r2SCAN gives hexagonal Sc₂CoAs₂ (P6₃/mmc) a largest spin moment within a sphere of 1.16 μB.

r2SCAN gives Gd9Bi5O5 (P4/n) a largest spin moment within a sphere of 6.91 μB, a mean spin splitting in the top 1 eV of filled states of 0.010 eV, a mean spin splitting in the bottom 1 eV of empty states of 0.005 eV and a best other order less best altermagnet of -0.1 meV per magnetic atom.

r2SCAN+U+rVV10 predicts that Hg3MnBr8 (R-3m) has a largest spin moment within a sphere of 4.58 μB.

r2SCAN gives orthorhombic Mn₂CoSn (Imm2) a largest spin moment within a sphere of 3.71 μB.

r2SCAN+U gives tetragonal Mg₁₄CoMnO₁₆ (P4/mmm) a largest spin moment within a sphere of 4.14 μB.

r2SCAN gives hexagonal La₆FeGe₂ (P6̄2m) a largest spin moment within a sphere of 2.70 μB.

r2SCAN gives NiMnS4 (Imma) a largest spin moment within a sphere of 2.94 μB and a best other order less best altermagnet of -61 meV per magnetic atom.

r2SCAN+U+rVV10 predicts that Mg3CrBr8 (C2/m) has a largest spin moment within a sphere of 3.57 μB.

r2SCAN predicts that rhombohedral Fe₃GaN (R3̄m) has a largest spin moment within a sphere of 2.22 μB.

r2SCAN+U gives Ba2Cr2Ti4O13 (C2/m) a largest spin moment within a sphere of 2.35 μB.

r2SCAN predicts that orthorhombic MgFeB₁₄ (Imma) has a largest spin moment within a sphere of 2.74 μB and a best other order less best altermagnet of -15 meV per magnetic atom.

r2SCAN+U gives cubic perovskite AgNiF3 (Pm-3m) a largest spin moment within a sphere of 1.72 μB.

r2SCAN+rVV10 predicts that orthorhombic MnNbTe₅ (Cmcm) has a largest spin moment within a sphere of 3.57 μB and a best other order less best altermagnet of -5.5 meV per magnetic atom.

When MnAuSb (F-43m) is measured, the ordered moment is 4.2 μB (for Mn). r2SCAN gives MnAuSb (F-43m) a largest spin moment within a sphere of 4.35 μB.

r2SCAN predicts that Ba4Fe3S6F4 (Pnma) has a largest spin moment within a sphere of 3.55 μB and a best other order less best altermagnet of -17 meV per magnetic atom.

r2SCAN predicts that tetragonal VPd₄Al (P4/mmm) has a largest spin moment within a sphere of 1.72 μB.

r2SCAN predicts that CrTi5N6 (C2/m) has a largest spin moment within a sphere of 2.17 μB.

r2SCAN+U predicts that BaBiCoO4 (P-1) has a largest spin moment within a sphere of 2.73 μB.

r2SCAN predicts that rhombohedral V₄Cr₂Ga (R3̄m) has a largest spin moment within a sphere of 2.26 μB.

r2SCAN predicts that orthorhombic La₅Co₆ (Cmmm) has a largest spin moment within a sphere of 1.62 μB.

As measured, TlCo2S2 (I4/mmm) has an ordered moment of 0.82 μB (for Co, saturated moment per Co). r2SCAN gives ThCr2Si2-type TlCo₂S₂ a largest spin moment within a sphere of 2.17 μB.

r2SCAN gives orthorhombic TaNb₆V (Cmmm) a largest spin moment within a sphere of 1.63 μB.

r2SCAN+U gives tetragonal Sr₄Mn₃O₈Cl₂ (I4/mmm) a largest spin moment within a sphere of 3.20 μB.

r2SCAN predicts that Sc2FeAgC (P4/mmm) has a largest spin moment within a sphere of 1.97 μB.

r2SCAN+rVV10 predicts that CoNb2S6 (P-1) has a largest spin moment within a sphere of 1.03 μB.

r2SCAN gives triclinic La₄FeGa (P1̄) a largest spin moment within a sphere of 2.56 μB.

r2SCAN predicts that V3W2Cr (Cmmm) has a largest spin moment within a sphere of 1.80 μB.

r2SCAN+U predicts that MgCoF5 (P21/c) has a largest spin moment within a sphere of 3.11 μB and a best other order less best altermagnet of -1.1 meV per magnetic atom.

r2SCAN predicts that tetragonal V₅WMn₄ (P4/mmm) has a largest spin moment within a sphere of 2.70 μB.

r2SCAN+U predicts that triclinic Mg₃V₅O₄(BO₃)₄ (P1) has a largest spin moment within a sphere of 1.99 μB.

r2SCAN gives orthorhombic V₃Mo₂Mn (Cmmm) a largest spin moment within a sphere of 2.63 μB.

r2SCAN gives orthorhombic SrY₂MnN₄ (Cmcm) a largest spin moment within a sphere of 2.14 μB.